How well do first-principles methods describe C6H5N3O (P21/c)?

Volume. Calculations give 9.52 Å³/atom with r²SCAN+rVV10. Measurements give 9.89 Å³/atom (100 K, diffraction).